Formula; Symmetry; Case; Method; Electron work function [eV]; lab value
CaZnBi2(114) slab; I4/mmm; -; r²SCAN; 3.96; -
LiIrGa2(110) slab; Fm-3m; -; r²SCAN; 4.33; -
IrZn3; Pm-3m; (211) surface; r²SCAN; 4.46; -
Lu3In(20-21) slab; P6_3/mmc; -; r²SCAN; 3.48; -
NdB6(110) slab; Pm-3m; -; r²SCAN; 3.72; work function = 3.16 eV (single crystal, (110) face, 295 K, photoemission)
LuNi2Si2(102) slab; I4/mmm; spin-unpolarized; r²SCAN; 4.10; -
Pd13B2(-212) slab; P-1; -; r²SCAN; 5.05; -
AlIrO4; Cmmm; (010) surface; r²SCAN; 6.55; -
Ta5W(310) slab; C2/m; -; r²SCAN; 4.84; -
BaAg3Zn2(10-10) slab; P6/mmm; -; r²SCAN+rVV10; 2.67; -
Sb2AsTe(11-20) slab; R-3m; -; r²SCAN+rVV10; 4.36; -
LiPd2Ag; I4/mmm; (114) surface; r²SCAN; 4.49; -